Simulation summary

When WC on 1.8 nm HfO2 and 0.5 nm SiO2, cap plane with 2 Y, contact plane with 2 Ta is calculated with PBE, the work of separation per unit area is 4.98 J/m^2.
We ran r²SCAN on hexagonal CaCuSi (P6_3/mmc) (remark: the magnetic order is undecided) and found that its largest atomic magnetic moment is 0.04 Bohr magnetons, its μ_0M_s is 0.04 T and its absolute value of the spin polarization at EF is 46 %.
When orthorhombic BaNNi (Pbcm) is calculated with r²SCAN, the volume per atom is 20 A^3/atom. In the lab, BaNNi (Pnma) shows a volume of 19.89 Å³/atom (diffraction).
We ran PBE on Br–Si–O–Si–F dimers and found that its strain and steric energy is 0.16 eV per dimer and its ionisation energy is 5.77 eV.
We ran VASP (PBEsol with hybrid band edges) on MoSe2 with a WSe2 content of 10% and niobium doping of 10^19.2 cm⁻³, for a growth temperature of 1100 °C and an anion share of 0.75 and found that its acceptor transition level relative to the VBM is 0.146 eV, its solid solubility as log10(atoms/cm³) is 20.77 and its supersaturation Δμ is -0.943 eV.
When the (001) surface of RbRh2BiSb (I4mm) is calculated with PBE, the surface energy is 0.2 J/m^2.
When ZnSe doped to 10^16.5 cm⁻³ with nitrogen and grown at 550 °C in 10^0 bar of hydrogen with the anion chemical potential a fraction 0 of the way from the anion-poor to the anion-rich limit is calculated with VASP (PBEsol), the log₁₀ of the free-hole density nh in cm⁻³ is 15.18 and the acceptor transition level relative to the VBM is 0.0820 eV.
We ran DD-RSH-CAM on monoclinic I2OTa (C2/m) and found that its calculated DD-RSH-CAM band gap is 2.04 eV.
When cubic perovskite BRh3Sc is calculated with r²SCAN+rVV10, the volume per atom is 14 A^3/atom. Experiment gives it a volume of 13.56 Å³/atom (diffraction).
When TiPdPb (F-43m) is calculated with HSE06, the calculated Eg^dir is 1.52 eV.
We ran r²SCAN on a (111)-oriented surface of cubic Ag2LaLu (Fm-3m) and found that its surface energy is 1.0 J/m^2.
When RaAuSb (P63/mmc) is calculated with r²SCAN+rVV10, the volume per atom is 32 A^3/atom.
When K3AsSe4 (R3c) is calculated with r²SCAN+rVV10, the volume per atom is 31 A^3/atom.
We ran PBE on cubic BaPb3 (Pm-3m) and found that its density is 9.25 g cm⁻³, its E_hull (compound itself excluded from the hull) is 10 meV per atom, its cohesive energy per atom is 3.05 eV/atom and its N(EF) is 0.26 per eV per atom. Experiment gives BaPb3 (Mg3In type, R-3m) a density of 9.62 g/cm³ (single crystal, X-ray density, single-crystal X-ray diffraction).
We ran r²SCAN on orthorhombic B9C2N7Rb2 (Amm2) and found that its ΔHf is -1.0 eV/atom.
We ran VASP (PBEsol) on SnSe:Na ([Na] = 10^19.45 cm⁻³, growth temperature 200 °C, anion share 1) and found that its log₁₀ of the free-hole density nh in cm⁻³ is 19.47, its acceptor transition level relative to the VBM is 0.00147 eV, its solid solubility as log10(atoms/cm³) is 20.08 and its supersaturation Δμ is -0.159 eV.
We ran our DFT code (PBEsol) on SiO2: α-quartz with 1 N and 3 H added, in charge state +1, structure a430e7 and found that its ΔE vs. initial structure is -6.30 eV.
When rhombohedral Ca3Pd2 (R-3) is calculated with r²SCAN, the volume per atom is 26 A^3/atom.
We ran r²SCAN on Ba2Zn3O4Cl2 (I4/mmm) and found that its ΔHf is -2.1 eV/atom.
We ran the study of doping limits (r²SCAN, against HSE06's band edges) on monoclinic Cl6Cu2Zr (C2) and found that its p-type doping limit above the VBM is 0.82 eV and its n-type doping limit below the CBM is 1.75 eV.
When orthorhombic Pt5Ti3 (Ibam) is calculated with r²SCAN, the total magnetic moment per atom is 0.0 Bohr magnetons per atom.
When V2CrB6 (P6/mmm) is calculated with PBEsol, the volume per atom is 8 A^3/atom.
We ran PBE on cubic InZr3 (Pm-3m) and found that its density is 7.22 g cm⁻³, its E_hull (compound itself excluded from the hull) is -60 meV per atom, its cohesive energy per atom is 5.48 eV/atom and its N(EF) is 0.72 per eV per atom.
We ran r²SCAN on HfO2: polar orthorhombic HfO2 with 2 O, 1 Zr and 2 H added, and 1 Hf removed, in charge state +2, structure 4dcd9a and found that its ΔE vs. initial structure is -1.22 eV.
When the (001) surface of HfGaSb (P4/nmm) is calculated with r²SCAN, the vacuum work function is 4.3 eV.
We ran optB86b-vdW on tetragonal CdCu2I4 (I-42m) and found that its total magnetic moment per atom is 0.0 Bohr magnetons per atom.
When monoclinic Br2OPo (P2_1/m) is calculated with r²SCAN, the r2SCAN electronic dielectric constant is 4.98.
We ran HSE06 momentum matrix elements and transition energies on Mg in Al25Ga5In6N36 and found that its radiative electron capture coefficient is 0.597 10⁻¹³ cm³/s.
We ran VASP (PBEsol with hybrid band edges) on As- and S-doped ZnTe (N_As = 10^19.42 cm⁻³, N_S = 10^20.7 cm⁻³, T_growth = 770 °C, anion share = 0.96) and found that its log₁₀ of the free-hole density nh in cm⁻³ is 18.30, its acceptor transition level relative to the VBM is 0.0495 eV, its decimal logarithm of the compensation charge density in cm⁻³ is 19.08 and its supersaturation Δμ is 0.391 eV.
We ran PBE on orthorhombic AsTeY (Cmcm) and found that its density is 5.37 g cm⁻³, its cohesive energy per atom is 4.31 eV/atom and its N(EF) is 0.37 per eV per atom.
When Al4PAs3/SiGe3 (cation first, ε = +0% in SiGe3) is calculated with PBEsol, the strain magnitude in the barrier is 0.160 %.
When a (0001)-oriented surface of rhombohedral Ag2I6Zr (R-3) is calculated with r²SCAN+rVV10, the E_vac − E_VBM is 6.0 eV.